First-principles data

BEEF-vdW run on Fr₂MoCuI₆ (Fm-3m, no. 225), at 1 GPa (remark: not the ground state; without LO-TO splitting) finished: highest Γ-point phonon frequency = 156 cm^-1
r2SCAN run on AgCd₂AlS₄ (I-42m, no. 121) (remark: without LO-TO splitting) finished: highest Γ-point phonon frequency = 428 cm^-1
HSE06 run on rock-salt cadmium(II) oxide, +2.4% biaxial strain in the (001) plane (remark: without LO-TO splitting) finished: highest Γ-point phonon frequency = 319 cm^-1; vs experimental value: unstrained CdO (rocksalt, Fm-3m): highest zone-centre phonon = 262 cm⁻¹ (infrared measurements)
PET-OMat-S (machine-learned potential) run on ScAgCuIn (F-43m), -2% biaxial strain in the (001) plane (remark: without LO-TO splitting) finished: highest Γ-point phonon frequency = 206 cm^-1
MACE-MPA-0 (machine-learned potential) run on YAgAs (P6₃/mmc, no. 194) (remark: without LO-TO splitting) finished: highest Γ-point phonon frequency = 201 cm^-1
PBEsol run on LuScZnIn (I4/mmm), -3% biaxial strain in the (110) plane (remark: without LO-TO splitting) finished: highest Γ-point phonon frequency = 215 cm^-1
PET-MAD-S 1.6 (machine-learned potential) run on Sc₃ZrSb₂ (P-4m2, no. 115) (remark: without LO-TO splitting) finished: highest Γ-point phonon frequency = 267 cm^-1
rVV10 run on HgSbS₃ (Cmc2₁, no. 36), on the lattice of InSbS3 (remark: doubtful: differences from other cells or methods may come from unequal k-meshes, smearings or other settings; without LO-TO splitting) finished: highest Γ-point phonon frequency = 303 cm^-1
PET-MAD-S 1.6+D3(BJ) (machine-learned potential) run on BaPBiO6 (P312) (remark: without LO-TO splitting) finished: highest Γ-point phonon frequency = 718 cm^-1
r2SCAN run on BaMgPH (P6₃mc, no. 186), -1% biaxial strain in the (0001) plane (remark: without LO-TO splitting) finished: highest Γ-point phonon frequency = 1193 cm^-1
PBEsol run on barium titanium oxide (R-3, no. 148) (remark: without LO-TO splitting) finished: highest Γ-point phonon frequency = 681 cm^-1; vs experimental value: BaTiO3 (P4mm): highest zone-centre phonon = 519 cm⁻¹ (polycrystal, Raman)
HISS run on Sn3NO4F3 (R3), at 2.5 GPa (remark: without LO-TO splitting) finished: highest Γ-point phonon frequency = 1499 cm^-1
optB88-vdW run on HOF (P2₁2₁2₁, no. 19) (remark: without LO-TO splitting) finished: highest Γ-point phonon frequency = 2988 cm^-1
r2SCAN run on NiMgGa (Amm2, no. 38) (remark: without LO-TO splitting) finished: highest Γ-point phonon frequency = 357 cm^-1
HSE06 run on WC-type molybdenum monophosphide, +2.4% shear strain between [11-20] and [0001] (remark: without LO-TO splitting) finished: highest Γ-point phonon frequency = 443 cm^-1; vs experimental value: unstrained MoP (P-6m2): highest zone-centre phonon = 409 cm⁻¹ (single crystal, Raman at room temperature)
r2SCAN run on AlBN₂ (P-4m2, no. 115), at 10 GPa (remark: without LO-TO splitting) finished: highest Γ-point phonon frequency = 983 cm^-1